Computed values

chalcopyrite copper aluminum diselenide (space group I4̄2d, No. 122); MS2; calculated band gap: 1.40 eV; vs measured: band gap = 2.67 eV (chalcopyrite)
beta-strontium cyanamide (space group R3̄m, No. 166), geometry: r2SCAN; HISS; calculated band gap: 4.94 eV
YGG (yttrium gallium garnet), geometry: r2SCAN; G₀W₀@r²SCAN, plus r²SCAN's shift by spin-orbit coupling; calculated band gap: 6.03 eV; vs measured: band gap = 6.6 eV (garnet, 298 K)
chalcopyrite AgGaS2 (space group I-42d); OFR2; calculated band gap: 1.14 eV; vs measured: band gap = 2.55 eV (chalcopyrite)
Hg₃AsS₄Cl (space group P6₃mc, No. 186), geometry: r2SCAN; DD-RSH-CAM with spin-orbit coupling; calculated band gap: 2.69 eV; vs measured: band gap = 2.41 eV (optical absorption)
CsCl-type cesium bromide; r²SCANh; calculated band gap: 5.82 eV; vs measured: band gap = 7.3 eV (CsCl type, mostly low-temperature values)
inverse spinel iron orthotitanate (space group Imma, No. 74); HSEsol; calculated band gap: 1.11 eV; vs measured: Fe2TiO4 (Fd-3m): band gap = 2.12 eV
γ-copper iodide (space group F4̄3m, No. 216); PBE0; calculated band gap: 3.27 eV; vs measured: band gap = 3.06 eV (sphalerite, 298 K)
K3CdB5O10 (space group P21/c); HSE06+D3; calculated band gap: 5.75 eV
MnGeAs2 (space group I-42d), on the r2SCAN structure; HLE17; calculated band gap: 1.33 eV
KAsSe2 (space group Cc), on the r2SCAN+rVV10 structure; evGW0; calculated band gap: 3.03 eV
EuCdGeS4 (space group Ama2); BLYP; calculated band gap: 0.22 eV; vs measured: band gap = 2.5 eV
Rb₅Li₆B₁₁O₂₂ (space group C2, No. 5), geometry: r2SCAN; HSE06; calculated band gap: 6.11 eV
defect chalcopyrite mercury thiogallate; LDA; calculated band gap: 1.59 eV; vs measured: band gap = 2.84 eV (300 K, same data interpreted as direct gap, unpolarized, optical measurements)
orthorhombic zinc silicon nitride, geometry: r2SCAN; G₀W₀@r²SCAN, plus r²SCAN's shift by spin-orbit coupling; calculated band gap: 5.23 eV
bixbyite scandia, geometry: r2SCAN; evGW0; calculated band gap: 6.95 eV; vs measured: band gap = 6.0 eV (cubic)